Simulation summary

According to PBE, CdZnO2 (R3m) (under biaxial strain of +3% in the (10-10) plane, other dimensions fixed) (remark: without LO-TO splitting) has a top optical phonon of 465 cm⁻¹.
According to HSE03, RuNiSi2 (P21) (under biaxial strain of +1.6% in the (100) plane) (remark: doubtful: the gap is so narrow that the bands may be crossed or inverted) has a computed smallest direct gap of 0.351 eV.
According to PBEsol, CrNb2CN2 (Immm) (under biaxial strain of +1.2% in the (001) plane) has a longest distance from N to its first shell of neighbours of 2.272 Å and a strain normal to the (001) plane of -0.930 %.
According to PBE, LaYV2O6 (P-3m1) (ferromagnetic (0001) planes stacked antiferromagnetically) has a net moment of 0.00 μB per atom.
According to PBE, Hf2ZrTiO8 (Cm) (under biaxial strain of -2% in the (010) plane) has a computed band gap of 2.95 eV.
According to PBE+D3(BJ), AlB7N8 (Imm2) (P = 1.5 GPa) has a lattice constant a of 2.573 Å, a lattice constant b of 24.96 Å, a lattice constant c of 4.525 Å, a density of 2.453 g/cm³, a mean distance to the nearest neighbour of 1.475 Å and a shortest distance from B to its first shell of neighbours of 1.329 Å.
At the PBE level, RbAu3S2 (C2/m) shows an energy of formation of -0.34 eV per atom.
According to PBEsol, TaTi2Co6 (C222) has an energy of formation of -0.18 eV per atom.
At the PBEsol+U level, Li2SnMoO6 (R-3) shows a bulk modulus of 135 GPa.
According to PBE0@PBE, Rb2NaAlF6 (Fm-3m) (fixed K2NaAlF6 cell) has a computed band gap of 10.82 eV.
According to PBEsol, ScCu2 (I4/mmm) (P = 5 GPa) has a lattice constant a of 3.207 Å, a lattice constant c of 8.169 Å, a density of 6.801 g/cm³, a mean distance to the nearest neighbour of 2.607 Å, a shortest distance from Sc to its first shell of neighbours of 2.658 Å and a longest distance from Sc to its first shell of neighbours of 2.679 Å.
At the PET-OMat-S (machine-learned potential) level, Mn2CoNi (Pmmm) (-1.5% biaxial strain in the (001) plane) shows a volume of 10.4 Å³ per atom.
At the PBE level, CoFe2Ni (Cmmm) shows a net moment of 1.84 μB per atom.
At the LDA level, Ti3InN4 (Pm-3m) (fixed Zr3InN4 cell) shows a computed band gap of 0.00 eV.
According to PBE, CdZnTe2 (Pmn21) (under biaxial strain of -1% in the (001) plane) has a computed smallest direct gap of 0.729 eV.
At the EAM (force field) level, MoFeCu2 (Pmmm) (remark: doubtful: it relaxed to a cell whose proportions differ from the given one's by over 8%) shows a volume of 13.3 Å³ per atom.
At the PBE level, AuSbAsBr (P3m1) (P = 2 GPa) shows a volume of 24.0 Å³ per atom.
At the PBE+D3(BJ) level, MoAsF (R3m) (+2.25% uniaxial strain parallel to [1-100]) shows a mean transverse strain of -0.593 %.
At the PBE+D3(BJ) level, Ga2SeS (P-6m2) (-1.5% biaxial strain in the (0001) plane, other dimensions held) (remark: without LO-TO splitting) shows a top optical phonon of 351 cm⁻¹. Experiment gives unstrained GaSe0.5S0.5 (alloy, layered hexagonal, P63/mmc) a highest zone-centre phonon of 340 cm⁻¹ (Raman spectroscopy).
According to MACE-MPA-0 (machine-learned potential), WSiC2 (I-42d) (under biaxial strain of +2% in the (001) plane, other dimensions fixed) has an energy relative to the unstrained cell of 13.25 meV/atom and a mean in-plane stress, positive in tension of 8.676 GPa.
At the r2SCAN level, Co2Ni2Al3 (R-3m) shows a net moment of 0.54 μB per atom.
At the SevenNet-l3i5 (machine-learned potential) level, TiZrC2 (P4/nmm) shows an elastic constant C44 of 134.7 GPa, a Poisson's ratio (Hill average) of 0.205, a longitudinal speed of sound in a polycrystal of 8.626 km/s, a transverse speed of sound in a polycrystal of 5.257 km/s and an elastic Debye temperature of 760.8 K.
According to r2SCAN, fcc nickel has a bulk modulus of 220 GPa. As measured, it has a bulk modulus of 177.3 GPa (soft).
According to LDA, Mn2BiP2 (P63/mmc) has a net moment of 0.85 μB per atom.